First-principles data

Task: estimate the Boltzmann equation in PET-MAD, on a structure that the potential relaxed and DFT didn't result for orthorhombic Ca2BiVO6 in Cmc21, #36 (temperature: 300).
Answer: average phonon thermal conductivity at 300 K from Boltzmann transport with an ML potential 1.66 W m-1 K-1, largest eigenvalue of the κ_l tensor at 300 K (MLIP + BTE) 2.58 W m-1 K-1, smallest principal value of the MLIP-based BTE lattice thermal conductivity tensor at 300 K 1.00 W m-1 K-1, ratio of largest to smallest principal lattice thermal conductivity at 300 K from the phonon Boltzmann equation with a machine-learnt potential 2.57, orientation-averaged phonon thermal conductivity at 300 K excluding phonon-isotope scattering (BTE with MLIP force constants) 1.66 W m-1 K-1 and average phonon linewidth-to-frequency ratio at 300 K from the Boltzmann transport equation with a machine-learned interatomic potential 3.95 %

Q: What does HSE06 give for orthorhombic CuInSeS in I212121, #24?
A: The magnetization M is 0.00 μB per atom.

Task: estimate the r2SCAN result for a hexagonal Hf3Ti2Al3(10-11) slab in P63/mcm, #193.
Answer: γ_surf 2.09 J m⁻²

Q: What does r²SCAN+rVV10, from the Fermi surface give for tetragonal Ta4SeS in P4mm, #99?
A: The average Drude plasma frequency is 2.67 eV.

Task: estimate the r²SCANh, of the electrons alone, at long wavelengths result for rhombohedral Li7NbO6 in R3, #146.
Answer: refractive index anisotropy (Δn) 0.042 and optical refractive index 1.810

Q: What does Boltzmann equation in r²SCAN give for monoclinic Ag2ZrTe3 in C2/m, #12?
A: The off-diagonal fraction κ_OD/κ_L at 300 K (BTE, r2SCAN) is 12.00 %, the κ_L,max/κ_L,min at 300 K (r2SCAN, BTE) is 1.87, the κ_lat along the lowest-conductivity axis (T = 300 K, BTE, r²SCAN) is 0.64 W m-1 K-1, the mean relative spectral width of the phonon modes at 300 K from Boltzmann transport theory at the r²SCAN level is 5.06 % and the average κ_L (r2SCAN, 300 K) is 0.928 W m-1 K-1.

Task: estimate the the Boltzmann equation for a metal (on r²SCAN's electron-phonon coupling, with PBEsol's spin-orbit correction) result for rhombohedral Y2ZnTe in R-3m, #166 (spin-orbit: if heavy).
Answer: phonon-limited electrical resistivity at 300 K (r2SCAN, including any spin-orbit correction) 49.63 μΩ-cm, e-ph-limited resistivity at 300 K, minimised over current direction 43.31 μΩ-cm, resistivity anisotropy ρ_max/ρ_min 1.62, electron mean free path λ at 300 K (r2SCAN, with any SOC correction) 4.7 nm, r2SCAN Drude scattering time τ of electrons at 300 K, including any SOC correction 8.8 fs and r2SCAN resistivity of a square wire of width 8 nm at 300 K, including any spin-orbit correction 60.8 μΩ-cm

Q: What does HSE06 give for InAlSb2 in R3m?
A: The computed energy gap is 1.11 eV.

Q: What does r2SCAN give for rhombohedral Y3Cu2Al7 in R-3m, #166?
A: The G is 72 GPa and the E-modulus is 172 GPa.

Task: estimate the the Bethe-Salpeter equation (on r²SCAN's bands, from G0W0's gap) result for monoclinic RbHoBr4 in C2/c, #15 (remark: 4f levels left out).
Answer: computed lowest dipole-allowed excitonic transition energy (using the G_0W_0 gap) 5.98 eV

Q: What does r²SCAN+rVV10 give for L21 HoCu2In?
A: The formation energy per atom is -0.40 eV/atom.

Task: estimate the rev-vdW-DF2 result for 1T-titanium disulfide.
Answer: mean atomic volume 18.8 A^3/atom
Experimentally, it has a volume of 18.96 Å³/atom (diffraction).